DFT results

1. rhombohedral Sn₂GeSi [R3m], uniaxial [0001] strain of -2%: GFN1-xTB (tight binding) volume per atom 28 Å^3/atom
2. HfMoN2 [P-6m2]: GGA-PBEsol volume per atom 11 Å^3/atom
3. trigonal In₂GaAlN₄ [P3m1], P3m1 ordering, 10% unlike pairs: PET-OMAD-S (machine-learned potential) volume per atom 13 Å^3/atom
4. orthorhombic TiNiSi: LDA volume per atom 12 Å^3/atom; vs expt.: volume 13.19 Å³/atom (diffraction)
5. In3GaSe4 [Pm]: PBE+D3(BJ) volume per atom 28 Å^3/atom
6. wurtzite ZnO [P63mc], +1% uniaxial strain along [0001]: GGA-PBE volume per atom 12 Å^3/atom; vs expt.: unstrained ZnO (P63mc): volume 11.90 Å³/atom (293 K, diffraction)
7. InAl2PAs2 [Cm]: GGA-PBEsol volume per atom 24 Å^3/atom
8. orthorhombic AgMnO₂ [Cmcm], +2% (001) biaxial strain: MACE-MPA-0 (machine-learned potential) volume per atom 14 Å^3/atom
9. wurtzite gallium mononitride [P6₃mc], uniaxial [0001] strain of -1%: GFN1-xTB (tight binding) volume per atom 13 Å^3/atom; vs expt.: unstrained GaN (P63mc): volume 11.52 Å³/atom (diffraction)
10. cubic Y₄MgZnSe₈ [F4̄3m], P = 1 GPa: GGA-PBE volume per atom 27 Å^3/atom
11. hexagonal BaAgBi [P6₃/mmc], P = 1 GPa: optB86b-vdW volume per atom 32 Å^3/atom; vs expt.: BaAgBi (P63/mmc) at ambient pressure: volume 32.17 Å³/atom (293 K, diffraction)
12. rhombohedral KAsF6 [R-3]: MACE-MPA-0 (machine-learned potential) volume per atom 16 Å^3/atom; vs expt.: volume 14.17 Å³/atom (291 K, diffraction)